MgSc3Ag2 (P4/mmm) | PET-MAD-S 1.6 (machine-learned potential) | V/N 21.0 Å^3/atom
xenotime-type LuPO4, external pressure of 8 GPa | PBEsol+D3(BJ) | V/N 10.8 Å^3/atom; vs experiment: LuPO4 (I41/amd) at ambient pressure: volume = 11.45 Å³/atom (diffraction)
Pb4HgS2Se3 (No. 160) | AM05 | V/N 35.4 Å^3/atom
CuSnBi (No. 186), external pressure of 4 GPa | r2SCAN-L | V/N 23.4 Å^3/atom
Hf2ZrTa3Cr6 (No. 65) | r2SCAN+rVV10 | V/N 15.9 Å^3/atom
Rb2InBiI6 (No. 146), external pressure of 4 GPa | optB88-vdW | V/N 38.7 Å^3/atom
TiHf3Mo2C3 (P3m1) | MACE-MPA-0 (machine-learned potential) | V/N 14.1 Å^3/atom
CaZrBi2 (C2/m) | hybrid DFT (HSE06) | V/N 29.8 Å^3/atom
InAlSe2Te (No. 8), (001)-plane biaxial strain: -1.6% | rVV10 | V/N 26.6 Å^3/atom
LiCuAl2SeTe3 (No. 1) | PET-MAD-S 1.6 (machine-learned potential) | V/N 26.9 Å^3/atom
La2ScInO (No. 123) | MACE-MPA-0 (machine-learned potential) | V/N 23.7 Å^3/atom
BaCuP (No. 194) | DFT (PBEsol) | V/N 22.4 Å^3/atom
ZrNi2Al (No. 194) | DFT-LDA | V/N 13.9 Å^3/atom
YClBr2 (No. 12), (001)-plane biaxial strain: +0.75% | HSE06+D3 | V/N 35.7 Å^3/atom
LiNbRhIn (No. 216) | PET-OMat-S (machine-learned potential) | V/N 16.0 Å^3/atom
LaMn2Ga2 (No. 139) | hybrid DFT (HSE06) (remark: not the ground state) | V/N 21.6 Å^3/atom
Ba2In (No. 140) | DFT-LDA | V/N 43.5 Å^3/atom
Ti5Ta (No. 189) | DFT (PBEsol) | V/N 16.9 Å^3/atom
CuGa2AsS2 (No. 119), [100] axis strained uniaxially by +1% | PBEsol+D3(BJ) | V/N 19.6 Å^3/atom
NaAg5Po2F2 (No. 139) | DFT-LDA | V/N 19.0 Å^3/atom
Ta3TiCN3 (No. 99) | DFT (PBEsol) | V/N 10.3 Å^3/atom
SrMg2Pb2 (No. 139) | DFT (r2SCAN) | V/N 30.6 Å^3/atom
SnNiSb (No. 216) | MACE-MPA-0 (machine-learned potential) | V/N 21.8 Å^3/atom
HfTa3C4 (No. 65) | hybrid DFT (HSE06) | V/N 11.3 Å^3/atom